Simulation summary

PbLu2Te4 (No. 10); r2SCAN+rVV10; calculated electronic band gap 1.41 eV
beta-oxalic acid (C2H2O4); r2SCAN+rVV10; calculated electronic band gap 3.66 eV
Ba2Sr3Al6 (No. 187); r2SCAN meta-GGA; calculated electronic band gap 0.00 eV
SrCaMgBi2 (No. 36); HSE06 hybrid DFT; calculated electronic band gap 0.64 eV
BaV2O6 (barium metavanadate) (No. 21); HSE06 hybrid DFT; calculated electronic band gap 4.35 eV
SrGa2O4 (I-42d); HSE06 hybrid DFT; calculated electronic band gap 4.62 eV; vs experiment: SrGa2O4 (phase not stated): optical gap = 4.7 eV (optical absorption)
Ca2GeO4 (Pnma); HSE06 hybrid DFT; calculated electronic band gap 5.46 eV
CrNbTe5 (No. 11); HSE06 hybrid DFT; calculated electronic band gap 0.00 eV
BaZnOS (P3m1); HSE06 hybrid DFT; calculated electronic band gap 3.53 eV; vs experiment: BaZnOS (orthorhombic): band gap = 3.9 eV
inverse spinel copper cobaltite (No. 74); HSE06 hybrid DFT; calculated electronic band gap 0.93 eV; vs experiment: CuCo2O4 (spinel, Fd-3m): optical gap = 1.38 eV (powder, direct transition, 32 nm crystallites, diffuse reflectance)
Lu2CBr2 (No. 166); r2SCAN+rVV10; calculated electronic band gap 1.11 eV
YScTeS (No. 160); r2SCAN meta-GGA; calculated electronic band gap 0.00 eV
Fe2O(CO3)2 (P321); HSE06 hybrid DFT; calculated electronic band gap 4.31 eV
C12H18AgN5O3S (No. 31); HSE06 hybrid DFT; calculated electronic band gap 4.50 eV
TlPbBiCl6 (No. 163); r2SCAN+rVV10; calculated electronic band gap 3.21 eV
Ca3SiN3H (No. 15); HSE06 hybrid DFT; calculated electronic band gap 3.53 eV
CrV3(PO4)6 (No. 146); HSE06 hybrid DFT; calculated electronic band gap 1.93 eV
InGaTeO6 (No. 163); HSE06 hybrid DFT; calculated electronic band gap 3.40 eV
Fr2NpS3 (No. 15); HSE06 hybrid DFT; calculated electronic band gap 2.04 eV
Ti2Rh6B (Fm-3m); r2SCAN meta-GGA; calculated electronic band gap 0.00 eV
RaFeO3 (No. 160); HSE06 hybrid DFT; calculated electronic band gap 2.00 eV
Cs3TlMg2Cl9 (No. 164); r2SCAN+rVV10; calculated electronic band gap 0.00 eV
PaHS2 (No. 160); HSE06 hybrid DFT; calculated electronic band gap 2.30 eV
Y2Rh2Sn (No. 71); HSE06 hybrid DFT; calculated electronic band gap 0.00 eV
CaFeB4 (Cmmm); r2SCAN meta-GGA; calculated electronic band gap 0.00 eV
AlGeBr5 (No. 9); HSE06 hybrid DFT; calculated electronic band gap 3.62 eV
P2Te2O9 (No. 9); HSE06 hybrid DFT; calculated electronic band gap 5.07 eV; vs experiment: band gap = 4.3 eV
TiTa5Nb2 (I4/mmm); r2SCAN meta-GGA; calculated electronic band gap 0.00 eV
Er3NiGaS7 (No. 173); HSE06 hybrid DFT (remark: 4f levels left out); calculated electronic band gap 2.84 eV
Ca2Ag5Ga3 (Cmc21); r2SCAN meta-GGA; calculated electronic band gap 0.00 eV
La4As3P (No. 65); HSE06 hybrid DFT; calculated electronic band gap 0.00 eV
Ti2Fe2Ir2GaAl (No. 115); r2SCAN meta-GGA; calculated electronic band gap 0.42 eV